{"compound": "Zn2BaO3", "space_group": "No. 36", "system": "temperature: 300", "method": "Boltzmann equation in the hybrid HSE06", "average κ_L at 300 K (HSE06, BTE) [W m-1 K-1]": 3.40, "phonon thermal conductivity κ_ph in the direction where it is lowest, from the Boltzmann equation with HSE06 at 300 K [W m-1 K-1]": 2.77, "lattice thermal conductivity anisotropy ratio κ_max/κ_min at 300 K (BTE, HSE06)": 1.42, "avg. phonon linewidth/frequency (300 K, BTE, HSE06) [%]": 2.55, "HSE06 BTE fraction of phonon thermal conductivity arising from intermode tunneling at 300 K [%]": 6.64}
{"compound": "chalcopyrite GaCuSe2", "system": "temperature: 300", "method": "Boltzmann equation in the hybrid HSE06", "average κ_L at 300 K (HSE06, BTE) [W m-1 K-1]": 7.04, "phonon thermal conductivity κ_ph in the direction where it is lowest, from the Boltzmann equation with HSE06 at 300 K [W m-1 K-1]": 6.66, "lattice thermal conductivity anisotropy ratio κ_max/κ_min at 300 K (BTE, HSE06)": 1.17, "avg. phonon linewidth/frequency (300 K, BTE, HSE06) [%]": 1.77}
{"compound": "BaSiN2", "space_group": "No. 64", "system": "temperature: 300", "method": "Boltzmann equation in the hybrid HSE06", "average κ_L at 300 K (HSE06, BTE) [W m-1 K-1]": 6.79, "phonon thermal conductivity κ_ph in the direction where it is lowest, from the Boltzmann equation with HSE06 at 300 K [W m-1 K-1]": 3.15, "lattice thermal conductivity anisotropy ratio κ_max/κ_min at 300 K (BTE, HSE06)": 2.78, "avg. phonon linewidth/frequency (300 K, BTE, HSE06) [%]": 1.40, "HSE06 BTE fraction of phonon thermal conductivity arising from intermode tunneling at 300 K [%]": 4.00}
{"compound": "In5SnSb3Te", "space_group": "P1", "system": "temperature: 300", "method": "Boltzmann equation in the hybrid HSE06", "remark": "k-mesh untested", "average κ_L at 300 K (HSE06, BTE) [W m-1 K-1]": 5.92, "phonon thermal conductivity κ_ph in the direction where it is lowest, from the Boltzmann equation with HSE06 at 300 K [W m-1 K-1]": 5.86, "lattice thermal conductivity anisotropy ratio κ_max/κ_min at 300 K (BTE, HSE06)": 1.02}
{"compound": "Ti3SiO8", "space_group": "P-43m", "system": "temperature: 300", "method": "Boltzmann equation in the hybrid HSE06", "average κ_L at 300 K (HSE06, BTE) [W m-1 K-1]": 3.51, "phonon thermal conductivity κ_ph in the direction where it is lowest, from the Boltzmann equation with HSE06 at 300 K [W m-1 K-1]": 3.51, "lattice thermal conductivity anisotropy ratio κ_max/κ_min at 300 K (BTE, HSE06)": 1.00, "avg. phonon linewidth/frequency (300 K, BTE, HSE06) [%]": 5.14, "HSE06 BTE fraction of phonon thermal conductivity arising from intermode tunneling at 300 K [%]": 29.91}
{"compound": "Zn3MgO4", "space_group": "No. 31", "system": "temperature: 300", "method": "Boltzmann equation in the hybrid HSE06", "average κ_L at 300 K (HSE06, BTE) [W m-1 K-1]": 32.07, "lowest principal lattice thermal conductivity κ_lat at T = 300 K with the HSE06 hybrid functional [W m-1 K-1]": 30.34, "κ_lat anisotropy (most conductive over least conductive direction) at T = 300 K in HSE06": 1.13, "mean relative phonon linewidth at 300 K (HSE06) [%]": 1.0, "HSE06 BTE fraction of phonon thermal conductivity arising from intermode tunneling at 300 K [%]": 0.99}
{"compound": "MoLuO4", "space_group": "No. 2", "system": "temperature: 300, grain: 20", "method": "Boltzmann equation in the hybrid HSE06", "average κ_L at 300 K (HSE06, BTE) [W m-1 K-1]": 7.23, "phonon thermal conductivity κ_ph in the direction where it is lowest, from the Boltzmann equation with HSE06 at 300 K [W m-1 K-1]": 5.36, "lattice thermal conductivity anisotropy ratio κ_max/κ_min at 300 K (BTE, HSE06)": 1.64, "avg. phonon linewidth/frequency (300 K, BTE, HSE06) [%]": 1.65, "HSE06 BTE fraction of phonon thermal conductivity arising from intermode tunneling at 300 K [%]": 3.60, "average lattice thermal conductivity at 300 K for a grain size of 20 nm (HSE06) [W m-1 K-1]": 2.98}
{"compound": "InHgCuTe3", "space_group": "No. 8", "system": "temperature: 300", "method": "Boltzmann equation in the hybrid HSE06", "average κ_L at 300 K (HSE06, BTE) [W m-1 K-1]": 1.95, "phonon thermal conductivity κ_ph in the direction where it is lowest, from the Boltzmann equation with HSE06 at 300 K [W m-1 K-1]": 1.74, "lattice thermal conductivity anisotropy ratio κ_max/κ_min at 300 K (BTE, HSE06)": 1.29, "avg. phonon linewidth/frequency (300 K, BTE, HSE06) [%]": 3.34, "HSE06 BTE fraction of phonon thermal conductivity arising from intermode tunneling at 300 K [%]": 3.08}
{"compound": "Au2SrO4", "space_group": "No. 88", "system": "temperature: 300", "method": "Boltzmann equation in the hybrid HSE06", "average κ_L at 300 K (HSE06, BTE) [W m-1 K-1]": 13.33, "phonon thermal conductivity κ_ph in the direction where it is lowest, from the Boltzmann equation with HSE06 at 300 K [W m-1 K-1]": 12.10, "lattice thermal conductivity anisotropy ratio κ_max/κ_min at 300 K (BTE, HSE06)": 1.31, "avg. phonon linewidth/frequency (300 K, BTE, HSE06) [%]": 1.02, "HSE06 BTE fraction of phonon thermal conductivity arising from intermode tunneling at 300 K [%]": 1.72}
{"compound": "bridgmanite (MgSiO3)", "space_group": "Pnma", "system": "temperature: 300, grain: 1000", "method": "Boltzmann equation in the hybrid HSE06", "average κ_L at 300 K (HSE06, BTE) [W m-1 K-1]": 16.02, "phonon thermal conductivity κ_ph in the direction where it is lowest, from the Boltzmann equation with HSE06 at 300 K [W m-1 K-1]": 15.20, "lattice thermal conductivity anisotropy ratio κ_max/κ_min at 300 K (BTE, HSE06)": 1.09, "avg. phonon linewidth/frequency (300 K, BTE, HSE06) [%]": 1.17, "HSE06 BTE fraction of phonon thermal conductivity arising from intermode tunneling at 300 K [%]": 5.24, "orientationally averaged lattice thermal conductivity κ_lat with grain-boundary scattering (d = 1000 nm, T = 300 K, HSE06-BTE) [W m-1 K-1]": 14.73, "experiment": "thermal conductivity 5.1 W/(m K) (polycrystal, 295 K)"}
{"compound": "Mg2ZnO3", "space_group": "Immm", "system": "temperature: 300", "method": "Boltzmann equation in the hybrid HSE06", "average κ_L at 300 K (HSE06, BTE) [W m-1 K-1]": 16.68, "phonon thermal conductivity κ_ph in the direction where it is lowest, from the Boltzmann equation with HSE06 at 300 K [W m-1 K-1]": 15.12, "lattice thermal conductivity anisotropy ratio κ_max/κ_min at 300 K (BTE, HSE06)": 1.25, "avg. phonon linewidth/frequency (300 K, BTE, HSE06) [%]": 1.99, "HSE06 BTE fraction of phonon thermal conductivity arising from intermode tunneling at 300 K [%]": 3.24}
{"compound": "Sr2Sn3O8", "space_group": "C2/m", "system": "temperature: 300", "method": "Boltzmann equation in the hybrid HSE06", "average κ_L at 300 K (HSE06, BTE) [W m-1 K-1]": 9.14, "lowest principal lattice thermal conductivity κ_lat at T = 300 K with the HSE06 hybrid functional [W m-1 K-1]": 6.57, "lattice thermal conductivity anisotropy ratio κ_max/κ_min at 300 K (BTE, HSE06)": 1.70, "avg. phonon linewidth/frequency (300 K, BTE, HSE06) [%]": 1.49, "HSE06 BTE fraction of phonon thermal conductivity arising from intermode tunneling at 300 K [%]": 2.63}
{"compound": "ZnInGaSe4", "space_group": "I-4", "system": "temperature: 300", "method": "Boltzmann equation in the hybrid HSE06", "average κ_L at 300 K (HSE06, BTE) [W m-1 K-1]": 6.53, "phonon thermal conductivity κ_ph in the direction where it is lowest, from the Boltzmann equation with HSE06 at 300 K [W m-1 K-1]": 6.29, "lattice thermal conductivity anisotropy ratio κ_max/κ_min at 300 K (BTE, HSE06)": 1.11, "avg. phonon linewidth/frequency (300 K, BTE, HSE06) [%]": 0.81, "HSE06 BTE fraction of phonon thermal conductivity arising from intermode tunneling at 300 K [%]": 0.80}
{"compound": "CuAu-I ordered InGaAs2", "space_group": "P-4m2", "system": "temperature: 300", "method": "Boltzmann equation in the hybrid HSE06", "average κ_L at 300 K (HSE06, BTE) [W m-1 K-1]": 22.24, "phonon thermal conductivity κ_ph in the direction where it is lowest, from the Boltzmann equation with HSE06 at 300 K [W m-1 K-1]": 19.96, "lattice thermal conductivity anisotropy ratio κ_max/κ_min at 300 K (BTE, HSE06)": 1.17, "avg. phonon linewidth/frequency (300 K, BTE, HSE06) [%]": 0.79, "HSE06 BTE fraction of phonon thermal conductivity arising from intermode tunneling at 300 K [%]": 0.22, "experiment": "In0.5Ga0.5As (alloy, F-43m): thermal conductivity 0.05 W/(cm K), or 5 W/(m K) (polycrystal, lattice part, minimum of the alloy series)"}
{"compound": "cubic SnBaO3", "system": "temperature: 300", "method": "Boltzmann equation in the hybrid HSE06", "average κ_L at 300 K (HSE06, BTE) [W m-1 K-1]": 7.95, "phonon thermal conductivity κ_ph in the direction where it is lowest, from the Boltzmann equation with HSE06 at 300 K [W m-1 K-1]": 7.95, "lattice thermal conductivity anisotropy ratio κ_max/κ_min at 300 K (BTE, HSE06)": 1.00, "avg. phonon linewidth/frequency (300 K, BTE, HSE06) [%]": 2.40, "HSE06 BTE fraction of phonon thermal conductivity arising from intermode tunneling at 300 K [%]": 4.00, "experiment": "thermal conductivity 9.7 W/(m K) (polycrystal, 95% dense, 295 K, from thermal diffusivity and heat capacity)"}
{"compound": "MoYO3", "space_group": "No. 62", "system": "temperature: 300", "method": "Boltzmann equation in the hybrid HSE06", "remark": "without scattering by spins", "average κ_L at 300 K (HSE06, BTE) [W m-1 K-1]": 2.46, "phonon thermal conductivity κ_ph in the direction where it is lowest, from the Boltzmann equation with HSE06 at 300 K [W m-1 K-1]": 2.08, "lattice thermal conductivity anisotropy ratio κ_max/κ_min at 300 K (BTE, HSE06)": 1.50}